Q: What does r2SCAN+rVV10 give for SnBiBr (P3m1) (remark: without LO-TO splitting)?
A: The top optical phonon is 143 cm⁻¹.

Q: What does optB88-vdW give for CoPt2Ni (Pmmm, #47)?
A: The energy of formation is -0.09 eV per atom.

Task: estimate the PBE result for TaRuCo2 (P4/mmm, #123) (+3.6% shear, axes [110] and [001]).
Answer: mean distance to the nearest neighbour 2.602 Å, shortest distance from Ru to its first shell of neighbours 2.602 Å and longest distance from Ru to its first shell of neighbours 2.669 Å

As measured, unstrained In2O3 (cubic, Ia-3) has an electron mass of 0.3 m_e.
Q: What does PBE give for corundum-type indium oxide (biaxially strained by +2.4% in the (0001) plane)?
A: The mean electron mass is 0.12 electron masses.

Task: estimate the PBEsol result for KHgCl3 (Pm-3m, #221) (P = 2 GPa).
Answer: density of states within about 0.2 eV of the Fermi level 0.088 states/eV per atom

When Bi2Se2Te (alloy, R-3m) is measured, the band gap is 0.25 eV (ARPES at 10-80 K).
Q: What does HSE06@PBE give for skippenite (Bi2Se2Te)?
A: The calculated smallest direct gap is 0.991 eV.

Q: What does r2SCAN+D3(BJ) give for NbW2MoS8 (Pmm2, #25) (biaxially strained by +3% in the (010) plane)?
A: The longest distance from S to its first shell of neighbours is 2.474 Å and the strain normal to the (010) plane is -0.874 %.

In the lab, AlN (F-43m) shows a smallest direct gap of 5.93 eV (film, spectroscopic ellipsometry).
Task: estimate the GW (G₀W₀@PBE) result for AlN (Fm-3m).
Answer: calculated smallest direct gap 7.045 eV

Q: What does r2SCAN give for MoN2 (P63/mmc)?
A: The calculated band gap is 1.26 eV.

Q: What does PET-OMat-S (machine-learned potential) give for Ge2As2Te5 (P3m1) (remark: doubtful: it includes the strain energy of another functional's geometry)?
A: The energy of formation is -0.03 eV per atom.

Task: estimate the r2SCAN+rVV10 result for Ga4TeSe2S (P3m1).
Answer: energy of formation -0.61 eV per atom

Task: estimate the r2SCAN result for K6Si2O7 (P21/c).
Answer: calculated band gap 4.26 eV

Task: estimate the HSE06 result for Rb4GaVF12 (P-3m1) (+3% uniaxial strain along [0001], other dimensions held).
Answer: calculated smallest direct gap 2.908 eV

As measured, HAlO2 (Pmn21) at ambient pressure has a volume of 7.05 Å³/atom (diffraction).
Task: estimate the PET-OMAD-S (machine-learned potential) result for delta-HAlO2 (Pmn21, #31) (P = 2.5 GPa).
Answer: volume 6.9 Å³ per atom

In experiments on unstrained TlGaS2 (monoclinic, C2/c), the smallest direct gap is 2.62 eV (single crystal, low temperature, exciton peak plus estimated exciton binding energy, exciton absorption).
Q: What does HSE06@PBE give for thallium gallium disulfide (TlGaS2) (I4/mcm, #140) (lattice parameters set to TlGaSe2 values)?
A: The calculated smallest direct gap is 1.492 eV.

Q: What does PBE give for GaP (Fm-3m) (on the lattice of InP)?
A: The density of states within about 0.2 eV of the Fermi level is 0.672 states/eV per atom and the mean Fermi velocity is 7.312 10⁵ m/s.

Experimentally, SbF3 (orthorhombic, Ama2) has a density of 4.38 g/cm³ (298 K).
Task: estimate the r2SCAN result for antimony trifluoride (SbF3) (Fm-3m, #225).
Answer: density 6.750 g/cm³, mean distance to the nearest neighbour 2.426 Å, lattice constant a 5.603 Å and mean distance from the Sb site to its 8 nearest neighbours 2.426 Å

Measurements on TiAl (P4/mmm) find a density of 3.91 g/cm³.
Q: What does PBEsol give for titanium aluminide (TiAl) (P-3m1, #164)?
A: The lattice constant a is 2.922 Å, the lattice constant c is 8.882 Å, the density is 3.784 g/cm³ and the mean distance to the nearest neighbour is 2.774 Å.

Q: What does WC give for CdZnSiO4 (Imma, #74) (remark: doubtful)?
A: The hole mass (harmonic mean over directions) is 1.519 m_e.

Task: estimate the PET-OMat-S (machine-learned potential) result for β-silicon nitride (starting from the P63 structure).
Answer: energy relative to the P63/m structure 0.00 meV/atom

Task: estimate the r2SCAN result for ordered SrZr0.5Ti0.5O3 (P4/mmm, #123).
Answer: density 5.190 g/cm³, mean distance to the nearest neighbour 2.151 Å, lattice constant a 5.688 Å, lattice constant c 4.058 Å and mean distance from the Sr site to its 12 nearest neighbours 2.853 Å

Q: What does PBE give for Ta2VC3 (Immm) (+1.2% biaxial strain in the (001) plane)?
A: The density of states within about 0.2 eV of the Fermi level is 0.462 states/eV per atom, the energy relative to the unstrained cell is 5.550 meV/atom and the mean in-plane stress, positive in tension is 7.460 GPa.

Q: What does PET-OMat-S (machine-learned potential) give for NbWCN (Pmm2, #25) (+6.75% shear, axes [010] and [001])?
A: The energy relative to the unstrained cell is 32.87 meV/atom and the shear stress is 14.64 GPa.

Task: estimate the SCAN result for HfZr2NbO8 (P-4m2, #115).
Answer: calculated band gap 0.00 eV

Q: What does PBE+D3(BJ) give for ordered GaSe0.5S0.5 (R3m, #160)?
A: The shear modulus (Hill average) is 21.50 GPa, the Young's modulus (Hill average) is 52.90 GPa, the elastic constant C11 is 102.5 GPa, the elastic constant C12 is 26.05 GPa and the elastic constant C13 is 11.15 GPa.

Q: What does HSE06@PBE give for K5SnAs3 (P21/c, #14) ((001) biaxial strain, ε∥ = +1%, ε⊥ = 0)?
A: The calculated smallest direct gap is 1.204 eV.

Q: What does PBE give for dimanganese arsenide (Mn2As) (P4/nmm, #129) (non-spin-polarized)?
A: The density of states within about 0.2 eV of the Fermi level is 1.132 states/eV per atom.

Q: What does PBEsol give for Ba2SnTe4 (I4/mmm, #139)?
A: The density is 5.495 g/cm³, the mean distance to the nearest neighbour is 3.003 Å, the lattice constant a is 5.645 Å, the lattice constant c is 17.14 Å and the mean distance from the Sn site to its 6 nearest neighbours is 2.863 Å.

Q: What does rev-vdW-DF2 give for ordered GeSe0.75S0.25 (Cmc21, #36)?
A: The volume is 22.9 Å³ per atom.

Q: What does SevenNet-0 (machine-learned potential) give for RuPdPt2Ge4 (Pm, #6)?
A: The volume is 16.5 Å³ per atom.

Task: estimate the PET-OMAD-S+D3(BJ) (machine-learned potential) result for TaMo2ReS8 (Pmm2, #25).
Answer: shear modulus (Hill average) 48.22 GPa, Young's modulus (Hill average) 119.7 GPa and Poisson's ratio (Hill average) 0.241

Task: estimate the PBE result for In2NAs (R3m, #160) (biaxially strained by -1% in the (0001) plane).
Answer: volume 22.0 Å³ per atom